Ba2MnMoO6 (Fm-3m), at 10 GPa by PBEsol (remark: doubtful) → density of states within about 0.2 eV of the Fermi energy 0.289 states/eV per atom, spin polarisation of the electronic states near the Fermi level -60.31 %, largest on-site spin moment 1.740 μB [measured: Ba2MnMoO6 (Fm-3m) at ambient pressure: ordered moment 3.87 μB (for Mn, 1.5 K, neutron powder diffraction)]
PbTi₂SnO₆ (#38), -1.5% strain along the [100] axis, no transverse cell relaxation by HSE06 → average nearest-neighbor distance 1.954 Å, shortest center-to-vertex distance in the Pb coordination polyhedron 2.537 Å, distance from Pb to its farthest first-shell neighbor 2.682 Å
As₄Se₂S₃ (#15), under uniaxial strain of -2.4% in the [100] direction by r2SCAN+D3(BJ) → distance from Se to its farthest first-shell neighbor 2.451 Å, mean transverse strain ε_trans 0.293 %
UCuGa (#194) by PBEsol+SOC → net magnetic moment μ 0.73 Bohr magnetons per atom
TiSn₂S₄Se₂ (#164) by rev-vdW-DF2 → E_form -0.72 eV/atom
HgZn₃Se₃Te (#160) by PET-OMAD-S (machine-learned potential) (remark: without LO-TO splitting) → maximum zone-center phonon frequency (no LO-TO splitting) 229 cm-1
Fe₆IrSi (#166) by PBEsol → E_form -0.15 eV/atom
RhSn₂ (#225) by PET-OMat-S (machine-learned potential) → E_form -0.42 eV/atom